Within PBEsol, HfTaMoNb2C5 [Imm2] (remark: doubtful: it includes the strain energy of another functional's geometry) is found to have a formation energy from the elements of -0.6 eV per atom.

wurtzite CuI [P63mc] was studied in PBE, where its cell length a equals 4.288 angstrom and its lattice constant c equals 7.056 angstrom. Measurements on it find a = 4.31 Å (wurtzite, 298 K).

A (100)-oriented surface of Ga2AlPAs2 [#119] (7.9 Å film) was studied in PBE, where its calculated direct band gap equals 1.599 eV.

Within HSE06, InGa2P3 [#4] is found to have a calculated maximum bandgap in the neighbourhood of the Fermi energy of 1.977 eV and a calculated HOMO-LUMO energy gap ΔEHL of 1.977 eV.

Within PBE+D3(BJ), Ga2TeSe [#8] (remark: doubtful) is found to have a lattice constant c of 5.293 angstrom and a mean layer spacing of 5.090 angstrom.

Within PET-MAD-S 1.6 (machine-learned potential), Mg2Cd4Te5S [Cm] is found to have a volume per atom of 33 Å³/atom.

A (110)-oriented surface of chalcopyrite zinc tin phosphide [#122] (4.0 Å film) was studied in vdW-DF-cx, where its IP equals 5.3 eV. When ZnSnP2 (I-42d) is measured, the ionisation energy is 5.2 eV.

BaSrHf2O6 [#121] was studied in PBE0, where its calculated bandgap energy equals 6.2 eV.

Bi at the Hg position (Bi_Hg) (next to 4 S) in Hg4S3Te [#115] (25% Bi) was studied in PBEsol, where its calculated HOMO-LUMO energy gap ΔEHL equals 0.000 eV.

A (110)-oriented surface of Ru2Cu3Al5 [#12] (11.9 Å film) was studied in r2SCAN, where its DOS within ~0.2 eV of EF equals 0.364 states/eV per atom.

Within PBEsol+D3(BJ), a neutral Sn interstitial (Sn_i) in cubic perovskite barium tin oxide (35-atom cell, from the pure elements) (remark: doubtful: it includes the strain energy of another functional's geometry) is found to have a formation energy of 8.0 eV.

In substituting for Pt in a sheet of PtTe2 (14.3% In) was studied in PBE, where its separation of the outermost nuclei along the surface normal equals 3.096 angstrom, its mean dopant–neighbour distance over the 6 closest atoms equals 2.971 angstrom and its change in the in-plane area per atom equals -0.922 %.

ZnCd2S3 [#36] was studied in Stillinger-Weber (force field), where its ΔE_mix vs. P63mc CdS and P63mc ZnS equals 10.27 meV per atom.

Within AM05, a (001)-oriented surface of α-lead difluoride (11.7 Å film) is found to have an electron affinity (EA) of 2.0 eV.

carbon dioxide [#154] was studied in PBEsol, where its volume per atom equals 7 Å³/atom. Experimentally, CO2 (Pa-3) has a volume of 14.82 Å³/atom (150 K, diffraction).

Within rev-vdW-DF2, As at the Se position (As_Se) (site 1 of 3) in Ti2ZrS3Se3 [#156] (8.33% As) is found to have a DOS within ~0.4 eV of EF of 0.317 states/eV per atom.

Within PET-OMAD-S (machine-learned potential), Sb substituting for Ge (site 3 of 4) in SiGe [Pmm2] (1 in 12) is found to have a ΔE_sub of 0.8 eV.

CdZn5O6 [#156] was studied in PBE, where its calculated maximum bandgap in the neighbourhood of the Fermi energy equals 0.273 eV and its calculated HOMO-LUMO energy gap ΔEHL equals 0.273 eV.

Within PBE, a (100)-oriented surface of IrCuAl4 [#97] (9.1 Å film) is found to have an average distance from each atom to its closest neighbor of 2.491 angstrom, a slab thickness between the outermost nuclei of 7.946 angstrom and a shortest nearest-neighbor distance of 2.450 angstrom.

Mo at the Ti position (Mo_Ti) in ZrTiN2 [#166] (1 in 7) was studied in PBEsol, where its DOS within ~0.4 eV of EF equals 0.400 states/eV per atom.

A (100)-oriented surface of GaAl2NAs2 [#44] (7.6 Å film) was studied in PBE, where its electron affinity (EA) equals 3.9 eV.

Within optB88-vdW, a (010)-oriented surface of platinum digermanide [#58] (15.5 Å film) is found to have a specific surface energy of 1.2 J/m^2.

ZnCd2Hg3S3Te3 [#8] was studied in PBEsol, where its calculated HOMO-LUMO energy gap ΔEHL equals 0.000 eV.

Within vdW-DF-cx, SnWO5 [Pm] is found to have a calculated maximum bandgap in the neighbourhood of the Fermi energy of 1.686 eV and a calculated HOMO-LUMO energy gap ΔEHL of 1.686 eV.

The (101) surface of L10 NiFe [P4/mmm] (12.3 Å film) was studied in PBE, where its total magnetic moment per atom equals 1.7 μB per atom.

A neutral Nb vacancy (V_Nb) in niobium indium carbide MAX phase (32-atom cell, from the pure elements) was studied in r2SCAN (remark: doubtful: it includes the strain energy of another functional's geometry), where its formation energy equals 3.2 eV.

La3YAl4O12 [#229] was studied in PBE, where its volume per atom equals 11 Å³/atom.

Hf at the Zr position (Hf_Zr) in dizirconium silicide [#140] (1 in 16) was studied in MACE-MPA-0 (machine-learned potential), where its ΔE_sub equals 0.0 eV.

A (101)-oriented surface of bismuth oxyselenide [#139] (3.7 Å film) was studied in PET-OMat-S (machine-learned potential), where its specific surface energy equals 0.3 J/m^2.

Within PBE+D3(BJ), a two-dimensional (2D) nanosheet of bulk Janus 3R-MoSSe (2 layers) is found to have an average distance from each atom to its closest neighbor of 2.446 angstrom, a separation of the outermost nuclei along the surface normal of 9.463 angstrom and a mean layer spacing of 6.220 angstrom.

Heusler Co2FeGe [Fm-3m] was studied in PBEsol, where its total magnetic moment per atom equals 1.3 μB per atom. Experimentally, Co2FeGe (Fm-3m) has a saturation moment per atom of 1.427 μB (polycrystal, 1.8 K, VSM).

Within r2SCAN, Zr substituting for Y in YRu2Si2 [I4/mmm] (1 in 5) is found to have a cell length a of 4.151 angstrom, a lattice constant c of 9.472 angstrom, a mean dopant–neighbour distance over the 18 closest atoms of 3.191 angstrom and a relative change in volume per atom of -1.431 %.